ScRhTe (F-43m) | MACE-MPA-0+D3(BJ) (machine-learned potential) | mean atomic volume: 20.1 Å³ per atom
CuAl₂O₄ (copper aluminate) (Fd-3m), neutral oxygen vacancy defect, 28 atoms per supercell | N12 | electronic density of states near the Fermi level (within about 0.4 eV): 0.472 states/eV per atom | spin polarization near the Fermi level: -54.29 % | total magnetization of the cell: 1.999 μB | largest on-site spin moment: 0.435 μB
6R-tantalum diselenide, zirconium incorporated on the tantalum sublattice (site 1 of 2), 1 in every 8 substituted | HSE06 (remark: doubtful: the cells may differ in a second way, such as a distortion that only some of them made, so their differences needn't come from the stated change) | electronic density of states near the Fermi level (within about 0.4 eV): 0.364 states/eV per atom
LaLuO₃ (lanthanum lutetium oxide) (P3m1), (11-20) facet, 5.6 Å thick | SCAN | VBM depth below vacuum: 4.17 eV
MoPtNi₂ (I-4m2), (100) facet, 5.4 Å thick | r2SCAN | surface energy: 2.78 J/m²
Zr₆AlO (R-3) | PBEsol | electronic density of states near the Fermi level (within about 0.2 eV): 0.926 states/eV per atom | modulus of rigidity (Hill average): 40.74 GPa | Hill-averaged Young's modulus: 109.4 GPa | single-crystal elastic constant C11: 175.9 GPa | single-crystal elastic constant C12: 81.60 GPa | single-crystal elastic constant C13: 80.28 GPa
UPTe (I4/mmm) | HISS | electronic density of states near the Fermi level (within about 0.2 eV): 0.217 states/eV per atom | spin polarization near the Fermi level: 10.86 % | largest on-site spin moment: 2.105 μB; vs observed: ordered moment = 1.44 μB (for U, at liquid helium temperature, by neutron diffraction)
ScIn₂N₃ (Immm), neutral indium vacancy defect, supercell size: 30 atoms, reference: pure elements | PET-OMat-S+D3(BJ) (machine-learned potential) | energy of formation: 4.27 eV
MnNi₂Ga₃ (P4/mmm) | PET-OMat-S (machine-learned potential) | mean atomic volume: 12.6 Å³ per atom
MnCo2Ge (Fm-3m) | PBEsol+DMFT | largest long-lived d-shell local moment in the paramagnetic state: 3.369 μB | largest instantaneous d-shell magnetic moment: 3.555 μB
FrCdCl3 (P63/mmc), Te substituting for Cl, 1 in 18 | HSE06 (remark: doubtful: it includes the strain energy of another functional's geometry) | ΔE_sub: 2.78 eV
TeAsCl (P6₃mc), atomically thin sheet, layer number N = 1 | HSE06+D3(BJ) (remark: doubtful: it includes the strain energy of another functional's geometry) | heat of formation: -0.18 eV/atom
Sb₄SeTe₅ (Imm2), (100) facet, 6.5 Å thick | HSE06 | workfunction: 4.66 eV
Li4BaBi2 (R-3m) | r2SCAN | heat of formation: -0.82 eV/atom
YBr3 (R-3), sheet, 3 layers | HISS | conduction-band effective mass: 1.06 m₀
InGa7P8 (R3m), Te substituting for P (site 3 of 8), 1 in 24 | r2SCAN | unit-cell parameter a: 3.923 Å | unit cell dimension c: 76.75 Å | doped-site bond distance d_avg, averaged over the 4 nearest neighbours: 2.676 Å | lattice volume change on a per-atom basis: 1.869 %
Ti2NbSi6 (C222), neutral Si vacancy (14-fold site), 36-atom cell | PBEsol | electronic density of states near the Fermi level (within about 0.4 eV): 0.428 states/eV per atom
WNi₂, (110) slab, approximately 11 Å thick, {111} in cubic notation, with cobalt replacing the outermost nickel | r2SCAN | electronic density of states near the Fermi level (within about 0.2 eV): 0.750 states/eV per atom | spin polarization near the Fermi level: -24.95 % | largest on-site spin moment: 1.545 μB
Heusler MnCu₂In | r2SCAN+rVV10 | calculated Eg: 0.00 eV
ScNiAl (P31m), neutral Ni vacancy (6-fold site), 27-atom cell, from the pure elements | r2SCAN | energy of formation: 1.17 eV
MnAl (manganese aluminum) (Pm-3m) | PBEsol | mean atomic volume: 12.4 Å³ per atom
In2Ga3As3Sb2 (Imm2), (100) surface, 6.3 Å film | r2SCAN | calculated Eg: 0.48 eV
TiIrGe (P-6m2) | HISS | electronic density of states near the Fermi level (within about 0.4 eV): 0.442 states/eV per atom
Y₅Sc₃P₈ (R-3m) | PET-OMAD-S (machine-learned potential) | bulk modulus B0: 87 GPa
Ni₃InN (Pm-3m), phosphorus incorporated on the nitrogen sublattice, 25% P-doped | r2SCAN+rVV10 | electronic density of states near the Fermi level (within about 0.4 eV): 0.411 states/eV per atom
VOF₃ (vanadium(V) oxyfluoride) (Cmc2₁) | HSE06+D3 | calculated smallest valence-to-conduction band gap at the same k-point: 5.513 eV
Ag₂PdO₂ (C2/m), (110) facet, 11.3 Å thick | r2SCAN | VBM depth below vacuum: 5.72 eV
CaAl₂O₄ (monocalcium aluminate) (P2₁/m), molybdenum incorporated on the calcium sublattice, 1 in every 4 substituted | r2SCAN+D3(BJ)-ATM | total magnetization of the cell: 4 μB | largest on-site spin moment: 2.407 μB
Au₄Cu (I4/m), (100) facet, 6.4 Å thick | HSE06 (remark: doubtful: it includes the strain energy of another functional's geometry) | surface energy: 1.16 J/m²; vs observed: Cu0.2Au0.8 (alloy): mean surface energy = 1.14 J/m² (1123 K)
scheelite-type neodymium arsenate | r2SCAN | largest on-site spin moment: 2.922 μB
Nb₂Sn₂Te₃S₃Se₂ (Cm) | r2SCAN+rVV10 | electronic density of states near the Fermi level (within about 0.4 eV): 0.390 states/eV per atom | excess enthalpy over a mechanical mixture of Pm NbSnS₃Se and Pm NbSnTe₃Se: 14.42 meV per atom
InGaAsSb (P3m1), (11-20) facet, 8.6 Å thick | optB88-vdW | VBM depth below vacuum: 4.96 eV